Calculated properties

| crystal | symmetry | case | theory | result | measured |
|---|---|---|---|---|---|
| Ti6W5Al | Immm | - | r2SCAN | length of lattice vector a 4.546 Å; b 6.322 Å; unit-cell parameter c 13.37 Å; density 10.66 g cm⁻³; ⟨dNN⟩ 2.678 Å; d_min(Al–first shell) 2.809 Å | - |
| Y6Cu6InGe2 | C2/m | pressure: 15 GPa | r2SCAN | length of lattice vector a 7.823 Å; b 12.92 Å; unit-cell parameter c 5.247 Å; density 7.427 g cm⁻³; ⟨dNN⟩ 2.584 Å; d_min(Ge–first shell) 2.566 Å | - |
| C12H10Cl2HgN2O4 | P-1 | -1.5% biaxial strain in the (001) plane | HSE06+D3 | length of lattice vector a 3.798 Å; b 6.270 Å; unit-cell parameter c 14.90 Å; density 2.491 g cm⁻³; ⟨dNN⟩ 1.258 Å; d_min(Hg–first shell) 2.417 Å | C12H10Cl2HgN2O4 (P-1): a = 3.83, b = 6.563, c = 14.583 Å (single crystal, 298 K, single-crystal X-ray diffraction, on the paper's own axes) |
| ScSb3Se4Te2 | Cm | uniaxially strained by -1% along [010] | HSE06+D3 | length of lattice vector a 20.17 Å; b 3.974 Å; unit-cell parameter c 7.284 Å; density 5.613 g cm⁻³; ⟨dNN⟩ 2.713 Å; d_min(Se–first shell) 2.640 Å | - |
| K4NaLiB2P4 | Cm | - | r2SCAN | length of lattice vector a 12.17 Å; b 4.917 Å; unit-cell parameter c 11.99 Å; density 1.778 g cm⁻³; ⟨dNN⟩ 2.389 Å; β (conventional cell) 120.3 ° | - |
| IrIn6O12 | R-3 | +0.5% uniaxial strain along [0001] | r2SCAN | length of lattice vector a 9.495 Å; unit-cell parameter c 9.020 Å; density 7.591 g cm⁻³; ⟨dNN⟩ 2.030 Å; d_min(In–first shell) 2.077 Å; maximum distance from In to its first-shell neighbors 2.276 Å | - |
| hcp copper | - | (0001)-plane biaxial strain: +4.5% | r2SCAN | length of lattice vector a 2.648 Å; unit-cell parameter c 4.003 Å; density 8.684 g cm⁻³; ⟨dNN⟩ 2.518 Å; d_min(Cu–first shell) 2.518 Å; maximum distance from Cu to its first-shell neighbors 2.648 Å | unstrained Cu (Fm-3m): density = 8.92 g/cm³ (annealed) |
| Ba2Lu2O5 | Ima2 | +1.5% biaxial strain in the (100) plane | r2SCAN | length of lattice vector a 16.35 Å; b 6.418 Å; unit-cell parameter c 6.233 Å; density 7.154 g cm⁻³; ⟨dNN⟩ 2.264 Å; d_min(Ba–first shell) 2.661 Å | - |
| NaNCO | R3m | (0001)-plane biaxial strain: +2.4% | PBEsol | length of lattice vector a 3.694 Å; unit-cell parameter c 14.94 Å; density 1.834 g cm⁻³; ⟨dNN⟩ 1.518 Å; d_min(Na–first shell) 2.455 Å; maximum distance from Na to its first-shell neighbors 2.520 Å | unstrained NaNCO (F5_1 type, R3m): density = 1.937 g/cm³; unstrained NaNCO (R3m): a = 3.576, c = 15.1 Å |
| Sr2RuCuZn6 | C2/m | - | r2SCAN | length of lattice vector a 11.12 Å; b 6.443 Å; unit-cell parameter c 6.817 Å; density 5.922 g cm⁻³; ⟨dNN⟩ 2.558 Å; β (conventional cell) 122.8 ° | - |
| sodium cyanide | Cc | pressure: 0.5 GPa | PBEsol | length of lattice vector a 6.296 Å; b 3.804 Å; unit-cell parameter c 8.395 Å; density 1.712 g cm⁻³; ⟨dNN⟩ 1.598 Å; avg. NN distance at the Na site (8 neighbors) 2.717 Å | NaCN (Fm-3m) at ambient pressure: density = 1.546 g/cm³ |
| FeNi9Zn2 | P4/mmm | - | r2SCAN | length of lattice vector a 3.530 Å; unit-cell parameter c 10.56 Å; density 9.019 g cm⁻³; ⟨dNN⟩ 2.481 Å; d_min(Zn–first shell) 2.495 Å; maximum distance from Zn to its first-shell neighbors 2.517 Å | - |
| beta-aluminum titanate | Cmcm | (001)-plane biaxial strain: +2.4% | r2SCAN | length of lattice vector a 3.682 Å; b 9.573 Å; unit-cell parameter c 9.494 Å; density 3.609 g cm⁻³; ⟨dNN⟩ 1.882 Å; d_min(O–first shell) 1.849 Å | Al2TiO5 (orthorhombic pseudobrookite type, Cmcm): a = 3.593, b = 9.431, c = 9.637 Å (powder, 300 K, Cmcm setting, time-of-flight neutron diffraction, on the paper's own axes); unstrained Al2TiO5 (Cmcm): density = 3.68 g/cm³ (theoretical full density) |
| Cu2CrSiSe4 | I-42m | - | r2SCAN | length of lattice vector a 5.735 Å; unit-cell parameter c 10.46 Å; density 5.047 g cm⁻³; ⟨dNN⟩ 2.353 Å | - |
| In2O3 | C2/m | - | r2SCAN | length of lattice vector a 13.70 Å; b 3.310 Å; unit-cell parameter c 8.317 Å; density 7.486 g cm⁻³; ⟨dNN⟩ 2.139 Å; β (conventional cell) 101.5 ° | In2O3 (D5_3, Ia-3): density = 7.179 g/cm³ |
| Si5Ge4Sn | Imm2 | - | HSE06 | length of lattice vector a 3.981 Å; b 3.986 Å; unit-cell parameter c 28.24 Å; density 4.074 g cm⁻³; ⟨dNN⟩ 2.421 Å; d_min(Si–first shell) 2.380 Å | - |